Simulation summary

[r2SCAN] WAu5 (R32) (remark: doubtful: the cells may be in different spin or electronic states, so their differences needn't come from the stated change): density of states within about 0.2 eV of the Fermi level = 0.810 states/eV per atom, Drude plasma energy (mean over directions) = 3.044 eV, Drude plasma energy (in the basal plane) = 2.869 eV, Drude plasma energy (along c) = 3.368 eV, resistivity times mean free path, ρλ (mean over directions) = 15.12 10⁻¹⁶ Ω m², resistivity times mean free path, ρλ (in the basal plane) = 18.48 10⁻¹⁶ Ω m²
[PBEsol] SnTiGe2Te2 (P4mm), -1.2% uniaxial strain along [001]: volume = 21.8 Å³/atom
[TM] BaCaPtGa (R3m) (remark: doubtful): mean Fermi velocity = 3.050 10⁵ m/s
[PET-OMAD-S (machine-learned potential)] K2MgZnAs2 (P-4m2): bulk modulus = 29 GPa
[r2SCAN] AgSeO4 (P-1), on the lattice of AgSO4: density of states within about 0.4 eV of the Fermi level = 0.347 states/eV per atom
[r2SCAN] BaCaZn2Si2 (P-3m1): density = 4.243 g/cm³, mean distance to the nearest neighbour = 2.754 Å, lattice constant a = 4.276 Å, lattice constant c = 9.003 Å, mean distance from the Si site to its 3 nearest neighbours = 2.470 Å
[r2SCAN] SrPtCuZn (R3m), +0.8% uniaxial strain along [1-100]: lattice constant a = 4.363 Å, lattice constant c = 15.75 Å, density = 7.943 g/cm³, mean distance to the nearest neighbour = 2.638 Å, shortest distance from Sr to its first shell of neighbours = 2.953 Å, longest distance from Sr to its first shell of neighbours = 3.727 Å
[r2SCAN] Ge3Sn2S3Se2 (R3m), at 2 GPa: calculated band gap = 0.32 eV
[LDA] La2AgCu (P4/mmm): lowest optical phonon at the zone centre (negative if imaginary) = 68.00 cm⁻¹
[optPBE-vdW] Ge4C (R3m), +1% biaxial strain in the (0001) plane: calculated band gap = 0.00 eV
[HSE06] wolframite-type NiWO4, -1% biaxial strain in the (001) plane (remark: not the ground state): calculated band gap = 3.50 eV [experiment: NiWO4 (P2/c): optical gap 3.0 eV (from a Tauc plot that assumes an indirect gap, at room temperature, by optical absorption, on a platelet of compacted powder)]
[HSE06+D3] AuBr3 (P-1), at 3 GPa (remark: without LO-TO splitting): highest zone-center phonon = 266 cm-1
[optB88-vdW] LaBr2 (R3m), +2.4% biaxial strain in the (0001) plane (remark: doubtful: the average over energy may be far from the value at the Fermi level itself, and can even change the other way): density of states within about 0.2 eV of the Fermi level = 1.586 states/eV per atom
[HSE06] YZn3As3 (P63/mmc): calculated band gap = 0.78 eV
[r2SCAN] Fr2CsH3 (I4/mmm), on the lattice of Fr2RbH3 (remark: without LO-TO splitting): highest zone-center phonon = 618 cm-1
[TM] ScNi4Cu (F-43m): formation energy = -0.26 eV/atom
[r2SCAN] AgSc2AsSe2 (I-4m2), +1% uniaxial strain along [100]: calculated smallest direct gap = 1.843 eV
[r2SCAN] B1 BaO: volume = 21.3 Å³/atom
[vdW-DF] Cu2MgSiO4 (C2/m): formation energy = -1.94 eV/atom
[r2SCAN] WRhAl (P3112): formation energy = -0.26 eV/atom
[rVV10] Zr2TaSe4Te2 (P3m1): lowest optical phonon at the zone centre (negative if imaginary) = 19.80 cm⁻¹
[optB88-vdW] NaAlSi (P-6m2) (remark: without LO-TO splitting): highest zone-center phonon = 454 cm-1
[HSE06+D3(BJ)] Zr3S3Se2Te (Cm), -0.75% biaxial strain in the (001) plane: calculated smallest direct gap = 0.639 eV
[MACE-MPA-0 (machine-learned potential)] LaTaAs2 (R-3m): lowest optical phonon at the zone centre (negative if imaginary) = 80.90 cm⁻¹